Calculated properties

At the HSE06 level, Pb substituting for Bi in RbLi2BiCl6 [R-3] (1 in 4) shows an a of 6.663 Å, a c-axis length of 23.76 Å, a ⟨d<sub>NN</sub>⟩ (dopant site, 6-fold coordination) of 2.701 Å and a volume change per atom of -0.171 %. According to HSE06, the C<sub>B</sub><sup>×</sup> defect in triclinic Zr<sub>6</sub>B<sub>2</sub>CS<sub>3</sub> [P-1, #2] (36-atom cell, μ<sub>i</sub> = μ<sub>i</sub>(pure element)) (remark: doubtful: it includes the strain energy of another functional's geometry) has an E<sub>form</sub> of -0.5 eV. According to r2SCAN+SOC, the v<sub>Au</sub><sup>×</sup> defect (site 4 of 4) in trigonal Au<sub>4</sub>In<sub>3</sub>Sb<sub>3</sub> [P3m1, #156] (periodic cell with 30 atoms) has a density of electronic states g(E) within roughly 0.4 eV on either side of the Fermi level of 0.355 states/eV per atom. According to GGA-PBEsol, orthorhombic Bi<sub>4</sub>O<sub>4</sub>TeS [Cmmm, #65] has a V/N of 19 Å^3/atom. At the LDA level, orthorhombic K<sub>2</sub>MnI<sub>3</sub>Cl<sub>3</sub> [Fmm2, #42] (remark: doubtful: it includes the strain energy of another functional's geometry) shows a ΔE<sub>f</sub> of -1.3 eV/atom. At the GGA-PBEsol level, Cd substituting for Mg (next to 4 Mg and 4 Zr) in Mg2ZrRh [F-43m] (1 in 16) shows a substitutional energy of -0.3 eV. At the PBE0 level, hexagonal KMnCO<sub>3</sub>F [P-6c2, #188] (remark: not the ground state) shows a calculated widest band gap in the vicinity of the Fermi level of 5.219 eV, a calculated gap between the highest occupied and lowest unoccupied levels of 5.219 eV and a largest on-site spin moment of 4.411 μ_B. According to GGA-PBEsol, the (010) facet of monoclinic SnGe<sub>2</sub>SeTe<sub>2</sub> [Cm, #8] (film thickness 4.2 Å) has a specific surface energy of 0.3 J/m^2. At the GGA-PBEsol level, hexagonal CaCuSb [P6<sub>3</sub>/mmc, #194] shows a V/N of 23 Å^3/atom. Measurements on it find a volume of 23.29 Å³/atom (diffraction). At the LDA level, the (100) surface of Cd5S4Se [I-4] (9.3 Å film) (remark: doubtful: it includes the strain energy of another functional's geometry) shows a specific surface energy of 0.9 J/m^2. At the BEEF-vdW level, the Ga<sub>Al</sub> defect (next to 3 Ag, 5 Al and 5 Cu) in monoclinic AgCu<sub>2</sub>Al<sub>5</sub> [Cm, #8] (sublattice concentration 1/15) (remark: doubtful: it includes the strain energy of another functional's geometry) shows a substitutional energy of 0.2 eV. According to r2SCAN+rVV10, the Zn<sub>Nb</sub> defect in 1T-niobium disulfide [P-3m1, #164] (sublattice concentration 1/9) has a substitutional energy of 2.6 eV. According to GGA-PBEsol, trigonal Ga<sub>2</sub>Al<sub>4</sub>N<sub>3</sub>As<sub>3</sub> [P3m1, #156] has a density of electronic states g(E) within roughly 0.4 eV on either side of the Fermi level of 0.113 states/eV per atom. According to HSE06, the Rh<sub>Mg</sub><sup>×</sup> defect in trigonal Mg<sub>3</sub>Y<sub>3</sub>RhCuZn [P3, #143] (27-atom cell, μ<sub>i</sub> = μ<sub>i</sub>(pure element)) (remark: doubtful: it includes the strain energy of another functional's geometry) has an E<sub>form</sub> of -0.7 eV. According to GGA-PBEsol, a (110)-oriented film of platinum silicide (PtSi) (with a thickness of about 8 Å) has an E<sub>vac</sub> − E<sub>F</sub> of 4.8 eV. At the HSE06 level, the (100) facet of tetragonal LaNi<sub>2</sub>BiAs [P4/nmm, #129] (film thickness 6.6 Å) shows a calculated band gap of 0.0 eV. At the GGA-PBEsol level, a neutral C interstitial in MgSc2Ge2 [P4/mbm] (30-atom cell) shows a density of electronic states g(E) within roughly 0.4 eV on either side of the Fermi level of 0.378 states/eV per atom. According to mBEEF, rock-salt ZnO [Fm-3m] has a calculated widest band gap in the vicinity of the Fermi level of 1.634 eV and a calculated gap between the highest occupied and lowest unoccupied levels of 1.634 eV. When ZnO (hexagonal) is measured, the band gap is 3.3 eV (298 K, direct, approximate). According to SCAN+rVV10, a neutral Hf vacancy in HfTiSi [P31m] (27-atom cell, from the pure elements) (remark: doubtful: it includes the strain energy of another functional's geometry) has an E<sub>form</sub> of 4.6 eV. At the HSE12s level, tetragonal Sc<sub>2</sub>O [I4<sub>1</sub>/amd, #141] shows a density of electronic states g(E) within roughly 0.2 eV on either side of the Fermi level of 0.351 states/eV per atom. At the r²SCAN level, the v<sub>Au</sub><sup>×</sup> defect (next to 6 Au and 8 Rb) in tetragonal FrRb<sub>2</sub>Au<sub>3</sub> [P4/mmm, #123] (24-atom cell, μ<sub>i</sub> = μ<sub>i</sub>(pure element)) shows an E<sub>form</sub> of 0.4 eV. According to r2SCAN+rVV10, the Se<sub>Sn</sub> defect in α-tin [Fd-3m, #227] (sublattice concentration 1/32) has a substitutional energy of 0.7 eV. According to PET-OMAD-S (machine-learned potential), the (101) facet of tetragonal Ta<sub>2</sub>Sn [I4/mmm, #139] (film thickness 9.8 Å) has a specific surface energy of 2.3 J/m^2. According to PET-OMat-S (machine-learned potential), the (0001) facet of hexagonal tantalum (Ta) [P6<sub>3</sub>/mmc, #194] (film thickness 13.7 Å) has a specific surface energy of 3.0 J/m^2. In the lab, Ta (Im-3m) shows a mean surface energy of 2.5 J/m² (at the melting point).